Within r²SCAN, ordered Mg0.5Hg0.5In [I4/mmm, #139] is found to have a formation energy of -0.06 eV per atom.
ordered W0.5Mo0.5Te2 [P-6m2, #187] was studied in optB86b-vdW, where its formation energy equals -0.15 eV per atom.
ZrBr2 [C2/m, #12] was studied in r2SCAN+rVV10, where its formation energy equals -1.50 eV per atom. In the lab, ZrBr2 (phase not stated) shows a formation enthalpy of -96.7 kcal/mol (298 K).
Within r²SCAN, CaHg2F4 [I4/mmm] is found to have a formation energy of -2.35 eV per atom.
PtHf2Se4S2 [C2/m, #12] was studied in r2SCAN+D4, where its formation energy equals -1.17 eV per atom.
Nb3SbTe3 [P6_3/m, #176] was studied in r2SCAN+rVV10, where its formation energy equals -0.50 eV per atom.
Within GGA-PBEsol, Sc3MoAl3Ge2 [P-62m, #189] is found to have a formation energy of -0.55 eV per atom.
CaNb2O6 [P-31m, #162] was studied in HSE, where its formation energy equals -2.93 eV per atom. When CaNb2O6 (Pbcn) is measured, the formation enthalpy is -2664 kJ/mol (powder, 298.15 K).